vdW-DF run on rhombohedral Al2PAs in R-3m, no. 166 finished: DOS near E_F (about ±0.2 eV) = 0.348 states/eV per atom, mean Fermi speed = 6.646 10⁵ m/s
LDA (VWN) run on AuCu3-type ScIn3 in Pm-3m finished: DOS near E_F (about ±0.2 eV) = 0.478 states/eV per atom
DFT-PBE run on cubic IrAu in Pm-3m, no. 221 finished: DOS near E_F (about ±0.2 eV) = 1.632 states/eV per atom, mean Fermi speed = 3.513 10⁵ m/s
LAK run on tetragonal NbRh in P4/mmm, no. 123 finished: DOS near E_F (about ±0.2 eV) = 0.828 states/eV per atom, mean Fermi speed = 6.080 10⁵ m/s
DFT-PBEsol run on trigonal Ta2B in P-3m1, no. 164 finished: DOS near E_F (about ±0.2 eV) = 0.704 states/eV per atom, mean Fermi speed = 4.012 10⁵ m/s, Drude plasma energy ħω_p averaged over directions = 5.027 eV, ab-plane unscreened plasma frequency = 5.374 eV, Drude plasma energy ħω_p along the c axis = 4.250 eV, mean ρ_0 × λ over crystal directions = 8.781 10⁻¹⁶ Ω m²
DFT-r2SCAN run on alpha-Ti in P63/mmc, no. 194 finished: DOS near E_F (about ±0.2 eV) = 0.902 states/eV per atom, mean Fermi speed = 3.021 10⁵ m/s, Drude plasma energy ħω_p averaged over directions = 3.909 eV, ab-plane unscreened plasma frequency = 3.847 eV, Drude plasma energy ħω_p along the c axis = 4.031 eV, mean ρ_0 × λ over crystal directions = 12.07 10⁻¹⁶ Ω m²; vs experimental value: plasma energy = 2.52 eV (Drude fit by eye to infrared optical constants)
DFT (LDA) run on Pt2CuAl in I-4m2 finished: DOS near E_F (about ±0.2 eV) = 0.361 states/eV per atom
PW91 run on tetragonal OsS2 in P42/mnm, no. 136 finished: DOS near E_F (about ±0.2 eV) = 0.292 states/eV per atom
PBE+D3(BJ) run on tetragonal NaAlSi in P4/nmm, no. 129, +2% biaxial strain in the (001) plane, other dimensions held finished: DOS near E_F (about ±0.2 eV) = 0.137 states/eV per atom, strain energy = 5.932 meV/atom, average in-plane normal stress (+ tensile, − compressive) = 2.311 GPa
DFT-PBEsol run on hexagonal Be in P63/mmc, no. 194, at 5 GPa finished: DOS near E_F (about ±0.2 eV) = 0.058 states/eV per atom, Drude plasma energy ħω_p averaged over directions = 5.748 eV, ab-plane unscreened plasma frequency = 6.165 eV, Drude plasma energy ħω_p along the c axis = 4.806 eV, mean ρ_0 × λ over crystal directions = 18.97 10⁻¹⁶ Ω m², ρλ figure of merit for basal-plane transport = 16.85 10⁻¹⁶ Ω m²
WC run on cubic WSi in Pm-3m, no. 221 finished: DOS near E_F (about ±0.2 eV) = 1.086 states/eV per atom, mean Fermi speed = 4.667 10⁵ m/s
DFT-PBEsol run on NiAs-type SnCu in P63/mmc, no. 194, +1.2% biaxial strain in the (0001) plane finished: DOS near E_F (about ±0.2 eV) = 0.315 states/eV per atom, mean Fermi speed = 11.31 10⁵ m/s, Drude plasma energy ħω_p averaged over directions = 8.181 eV, ab-plane unscreened plasma frequency = 8.505 eV, Drude plasma energy ħω_p along the c axis = 7.489 eV, mean ρ_0 × λ over crystal directions = 9.017 10⁻¹⁶ Ω m²
DFT-PBEsol run on fcc Ca in Fm-3m, no. 225, at 6 GPa (remark: doubtful: the average over energy may be far from the value at the Fermi level itself, and can even change the other way) finished: DOS near E_F (about ±0.2 eV) = 0.922 states/eV per atom
LDA (VWN) run on A15 V3Si finished: DOS near E_F (about ±0.2 eV) = 1.567 states/eV per atom
DFT-r2SCAN run on Ti2CSn MAX phase in P63/mmc, +1% uniaxial strain along [0001] finished: DOS near E_F (about ±0.2 eV) = 0.446 states/eV per atom, strain energy = 1.140 meV/atom, stress along the uniaxial loading direction (positive for tension) = 2.427 GPa
DFT-PBEsol run on trigonal Ir2CuAl in P3m1, no. 156 finished: DOS near E_F (about ±0.2 eV) = 0.808 states/eV per atom, mean Fermi speed = 2.852 10⁵ m/s, VRH shear modulus G = 120.4 GPa, isotropic Young's modulus in the Voigt–Reuss–Hill (VRH) scheme = 309.5 GPa, second-order elastic constant C11 = 436.4 GPa, second-order elastic constant C12 = 154.1 GPa
MS2 run on hcp Ag, started as hcp finished: DOS near E_F (about ±0.2 eV) = 0.290 states/eV per atom, mean Fermi speed = 12.82 10⁵ m/s
AM05 run on fluorite-type TiH2, +1% biaxial strain in the (001) plane finished: DOS near E_F (about ±0.2 eV) = 0.508 states/eV per atom, mean Fermi speed = 2.130 10⁵ m/s, Drude plasma energy ħω_p averaged over directions = 2.995 eV, ab-plane unscreened plasma frequency = 3.015 eV, Drude plasma energy ħω_p along the c axis = 2.954 eV, mean ρ_0 × λ over crystal directions = 12.82 10⁻¹⁶ Ω m²
DFT-PBEsol run on C15 HfW2 in Fd-3m, +1% uniaxial strain along [111] finished: DOS near E_F (about ±0.2 eV) = 0.431 states/eV per atom, Drude plasma energy ħω_p averaged over directions = 4.714 eV, ab-plane unscreened plasma frequency = 4.732 eV, Drude plasma energy ħω_p along the c axis = 4.678 eV, mean ρ_0 × λ over crystal directions = 14.68 10⁻¹⁶ Ω m², ρλ figure of merit for basal-plane transport = 14.59 10⁻¹⁶ Ω m²
DFT-PBEsol run on tetragonal Hf3ZrN4 in P4/mmm, no. 123 finished: DOS near E_F (about ±0.2 eV) = 0.295 states/eV per atom, VRH shear modulus G = 169.5 GPa, isotropic Young's modulus in the Voigt–Reuss–Hill (VRH) scheme = 424.4 GPa, second-order elastic constant C11 = 496.3 GPa, second-order elastic constant C12 = 233.8 GPa, second-order elastic constant C13 = 120.0 GPa
DFT-PBEsol run on L12 ScAl3, -3% biaxial strain in the (110) plane finished: DOS near E_F (about ±0.2 eV) = 0.319 states/eV per atom, mean Fermi speed = 7.094 10⁵ m/s, Drude plasma energy ħω_p averaged over directions = 5.819 eV, mean ρ_0 × λ over crystal directions = 12.64 10⁻¹⁶ Ω m², strain energy = 21.00 meV/atom, average in-plane normal stress (+ tensile, − compressive) = -7.190 GPa
DFT (LDA) run on CsCl-type PdCu, +2% uniaxial strain along [110], other dimensions held (remark: doubtful) finished: DOS near E_F (about ±0.2 eV) = 0.704 states/eV per atom
DFT-PBEsol run on rock-salt LaS finished: DOS near E_F (about ±0.2 eV) = 0.549 states/eV per atom, mean Fermi speed = 7.191 10⁵ m/s, Drude plasma energy ħω_p averaged over directions = 5.866 eV, mean ρ_0 × λ over crystal directions = 10.96 10⁻¹⁶ Ω m²
DFT-r2SCAN run on tetragonal NbRu2 in I4/mmm, no. 139 finished: DOS near E_F (about ±0.2 eV) = 0.743 states/eV per atom, mean Fermi speed = 4.638 10⁵ m/s, Drude plasma energy ħω_p averaged over directions = 5.944 eV, ab-plane unscreened plasma frequency = 6.780 eV, Drude plasma energy ħω_p along the c axis = 3.747 eV, mean ρ_0 × λ over crystal directions = 8.659 10⁻¹⁶ Ω m²